Boltzmann equation in r²SCAN+rVV10 gives chalcopyrite CuGaTe2 [I-42d] (temperature: 300, grain: 2) a mean lattice thermal conductivity at 300 K by the Boltzmann equation in r2SCAN of 13.19 W/(m K), a lattice thermal conductivity in its worst direction at 300 K by the Boltzmann equation in r2SCAN of 13.19 W/(m K), a ratio of the best direction's lattice thermal conductivity to the worst's at 300 K by the Boltzmann equation in r2SCAN of 1.00, a mean width of the phonons, as a share of their frequency, at 300 K by the Boltzmann equation in r2SCAN of 0.98 %, a share of the lattice thermal conductivity that is tunnelling between modes at 300 K by the Boltzmann equation in r2SCAN of 1.20 % and a mean lattice thermal conductivity in grains of 2 nm at 300 K by the Boltzmann equation in r2SCAN of 0.652 W/(m K). Experiment gives it a thermal conductivity of 7.4 W/(m K) (300 K).

Boltzmann equation in r²SCAN gives YTa3O9 [P2_1/m, #11] (temperature: 300) a mean lattice thermal conductivity at 300 K by the Boltzmann equation in r2SCAN of 7.25 W/(m K), a lattice thermal conductivity in r2SCAN at 300 K in the worst direction of 5.42 W/(m K), a ratio of the best direction's lattice thermal conductivity to the worst's at 300 K by the Boltzmann equation in r2SCAN of 1.62, a mean width of the phonons, as a share of their frequency, at 300 K by the Boltzmann equation in r2SCAN of 1.97 % and a share of the lattice thermal conductivity that is tunnelling between modes at 300 K by the Boltzmann equation in r2SCAN of 8.72 %.

Boltzmann equation in r²SCAN+rVV10 predicts that AgZn2InTe4 [I-4, #82] (temperature: 300) has a mean lattice thermal conductivity at 300 K by the Boltzmann equation in r2SCAN of 3.79 W/(m K), a lattice thermal conductivity in its worst direction at 300 K by the Boltzmann equation in r2SCAN of 3.54 W/(m K), a ratio of the best direction's lattice thermal conductivity to the worst's at 300 K by the Boltzmann equation in r2SCAN of 1.11, a mean width of the phonons, as a share of their frequency, at 300 K by the Boltzmann equation in r2SCAN of 1.73 % and a share of the lattice thermal conductivity that is tunnelling between modes at 300 K by the Boltzmann equation in r2SCAN of 2.25 %.

Boltzmann equation in r²SCAN+rVV10 predicts that Ge2Te3 [C2/m, #12] (temperature: 300, grain: 20) (remark: relaxed again to a volume 9% smaller than its try's) has a mean lattice thermal conductivity at 300 K by the Boltzmann equation in r2SCAN of 0.56 W/(m K), a lattice thermal conductivity in its worst direction at 300 K by the Boltzmann equation in r2SCAN of 0.33 W/(m K), a ratio of the best direction's lattice thermal conductivity to the worst's at 300 K by the Boltzmann equation in r2SCAN of 2.05, a mean width of the phonons, as a share of their frequency, at 300 K by the Boltzmann equation in r2SCAN of 2.83 %, a share of the lattice thermal conductivity that is tunnelling between modes at 300 K by the Boltzmann equation in r2SCAN of 12.68 % and a mean lattice thermal conductivity in r2SCAN at 300 K in grains of 20 nm of 0.418 W/(m K).